We ran GGA-PBEsol on Sr2ScNbO6 in P4/mmm and found that its atomic volume is 13 Å³ per atom.
When SrPbZrTiO6 in Pm is calculated with GGA-PBE (remark: doubtful), the electron effective mass is 0.98 mₑ.
We ran r²SCAN on Mn6IrNiN2 in P4/mmm (under 10 GPa) and found that its calculated band gap is 0.0 eV.
When ZrTiO4 in P4/nbm is calculated with GGA-PBE, the electron effective mass is 3.18 mₑ.
Experimentally, CoFe (Pm-3m) has an ordered moment of 2.8 μB (for Fe, ordered alloy, approximate, neutron diffraction and magnetization). When CoFe in Pm-3m is calculated with GGA-PBE, the DOS within ~0.2 eV of E_F is 0.693 states/eV per atom, the spin polarization ratio near the Fermi energy is -57.57 % and the largest on-site spin moment is 2.793 μ_B.
When Sr3HfTiO7 in I4mm (+2.4% biaxial strain parallel to (001)) is calculated with r²SCAN, the total energy per atom referenced to zero strain is 14.40 meV per atom and the mean in-plane stress σ_∥ (positive = tensile) is 6.801 GPa.
When GeSi3 in P-4m2 (-1.5% biaxial strain parallel to (001)) is calculated with GGA-PBE, the total energy per atom referenced to zero strain is 4.835 meV per atom and the mean in-plane stress σ_∥ (positive = tensile) is -2.480 GPa.
When TiW in R-3m is calculated with GGA-PBEsol, the atomic volume is 16 Å³ per atom.
When WTiO4 in Cmmm is calculated with GGA-PBEsol, the formation energy per atom is -2.5 eV per atom.
When HfCoPtSi2 in I-4m2 is calculated with SevenNet-0 (machine-learned potential), the K_0 is 218 GPa.
When a 2D slab of In2PBr (in-plane ε_xx = ε_yy = +1.2%) is calculated with PBE+D3(BJ) (remark: doubtful: the k-points may have missed a band edge, or a crossing of bands), the valence band maximum below the vacuum level is 5.7 eV.
We ran HSE06@PBE on In5Ga3Te8 in P3m1 and found that its calculated minimum direct energy gap is 0.719 eV.
We ran MEAM (force field) on FePd in R-3m and found that its K_0 is 169 GPa.
When a 2D slab of In3GaS4 is calculated with HSE06@PBE, the calculated minimum direct energy gap is 2.934 eV.
When a 2D slab of ScInSe2Te is calculated with GGA-PBEsol (remark: doubtful), the valence band maximum below the vacuum level is 5.6 eV.
Measurements on HfSi2 (Cmcm) find a volume of 16.23 Å³/atom (diffraction). When HfSi2 in I4/mmm is calculated with MACE-MPA-0 (machine-learned potential), the atomic volume is 16 Å³ per atom.